First-principles data

crystal & symmetry & case & theory & total magnetic moment per atom [μB per atom] & measured \\
\hline
ScFe3Mn3Sn6 & P6mm & - & GGA-PBE & 1.07 & - \\
Na2NiTiO4 & P2/m & +1.5% biaxial strain in the (100) plane & PBEsol+U & 0.25 & - \\
MnZrO3 & R-3 & -1.6% axial strain in the [1-100] direction & GGA-PBE & 0.00 & - \\
Ni12LiAl3 & P4/mmm & - & GGA-PBEsol & 0.24 & - \\
Mn6SnGeC2 & P4/mmm & -1.5% biaxial strain parallel to (001) & GGA-PBEsol & 0.58 & unstrained MnSn0.166667Ge0.166667C0.333333 (alloy, Pm-3m): saturation moment per atom = 0.144 μB (1.8 K, isothermal magnetization M(H)) \\
Fe2Co2Pt & R3m & - & GGA-PBEsol & 1.80 & - \\
VS2 & - & nanosheet, +2% equibiaxial in-plane strain & GGA-PBE & 0.33 & - \\
MnFeNi2 & Pmmm & +1.5% biaxial strain in the (010) plane, other dimensions held & GGA-PBEsol & 0.00 & - \\
Sn2VSe6 & - & sheet, +1.5% biaxial strain in its plane & r²SCAN & 0.13 & - \\
MgMnAs2 & R3m & lattice fixed to that of MgIrAs2 & GGA-PBE & 0.75 & - \\
Cr11MnP6 & Imm2 & - & GGA-PBE & 0.25 & - \\
FeIrMn2 & Fm-3m & -1% axial strain in the [001] direction & GGA-PBE & 1.76 & - \\
NaNdO2 & I4_1/amd & - & HSE06 & 0.75 & - \\
CsRbCrO3 & Cmce & - & PBE+U & 0.00 & - \\
Fe2PtNi & P4/mmm & - & GGA-PBE & 1.61 & - \\
rhombohedral CrCl3 & - & -2.25% axial strain in the [11-20] direction & r2SCAN+rVV10 & 0.75 & unstrained CrCl3 (rhombohedral low-temperature phase, R-3): saturation moment per atom = 0.75 μB (in a saturating field, 2 K, magnetization) \\
MnFeNiO4 & Imma & +1.6% uniaxial strain along [100] & LDA & 0.14 & - \\
CsBa2V3O10 & P4/mmm & - & PBE+U & 0.00 & - \\
Ti3Co3Ge2Si & P-6 & - & GGA-PBEsol & 0.02 & - \\
Cu2Br3 & R-3c & - & GGA-PBEsol & 0.09 & - \\
CrMoN2 & P-6m2 & on the lattice of TiMoN2 & rSCAN & 0.90 & - \\
Fe2IrPd & P4/mmm & +0.8% biaxial strain parallel to (001) & r²SCAN & 0.00 & - \\
Sc2MnS4Cl2 & I4/mmm & +1.5% shear strain between [110] and [001] & GGA-PBE & 0.33 & - \\
Mn6In2CN & P4/mmm & - & GGA-PBEsol & 0.78 & - \\